Computed values

PbSiGe2 (P3m1), neutral Si vacancy, 36-atom cell, from the pure elements | SevenNet-l3i5 (machine-learned potential) | formation enthalpy: -0.29 eV
MnP-type NiSi (Pnma), (001) face, film thickness 14.0 Å | WC | density of states within about 0.2 eV of the Fermi energy: 0.405 states/eV per atom
tetragonal SrHfO3 | LAK | calculated largest energy gap near the Fermi level: 4.808 eV | calculated HOMO-LUMO energy gap ΔE_HL: 4.808 eV [experiment: SrHfO3 (cubic perovskite, Pm-3m): band gap 6.1 eV]
TiSiC2 (P3m1) | PET-OMAD-S+D3(BJ) (machine-learned potential) | elastic stiffness coefficient c44: 46.97 GPa | ν_H: 0.314 | longitudinal acoustic velocity (polycrystalline average): 9.004 km s⁻¹ | isotropic aggregate V_S: 4.694 km s⁻¹ | Debye characteristic temperature from elastic data: 695.4 K
WVS4 (P-6m2), Cr_W, on 1 of 4 sublattice sites | PET-OMat-S (machine-learned potential) (remark: doubtful: it includes the strain energy of another functional's geometry) | substitution energy: 0.55 eV
3C-SiC (F-43m), (110) face, 15.4 Å thick hydrogen-passivated film | PBE0@PBE | electron affinity: 2.81 eV
isoferroplatinum (Pt3Fe) | DFT-PBEsol (remark: doubtful) | density of states within about 0.4 eV of the Fermi energy: 1.017 states/eV per atom | spin polarization P close to the Fermi level: -33.26 %
CsNiCl3 (P63/mmc), (11-20) face, film thickness 14.2 Å | DFT-PBEsol | surface energy γ: 0.18 J m⁻²
Hf3ZrS8 (C2/m), nanosheet, thickness 1 layer | vdW-DF-cx | E_vac − E_VBM: 6.31 eV
1T-HfS2, nanosheet, 2 ML | PBE+D3(BJ) | calculated E_g: 1.13 eV [experiment: HfS2 (P-3m1): band gap 2.06 eV (an indirect gap, at 20 K, by optical transmittance and thermoreflectance, on a single crystal)]
Mo2Se3Te (P3m1), neutral Mo-on-Se antisite (site 1 of 3), 24-atom cell, from the pure elements | MACE-MPA-0 (machine-learned potential) (remark: doubtful: it includes the strain energy of another functional's geometry) | formation enthalpy: 4.04 eV
Hf2Zr2N3 (R3m) | DFT-PBEsol | lattice parameter a: 3.185 Å | c lattice constant: 31.59 Å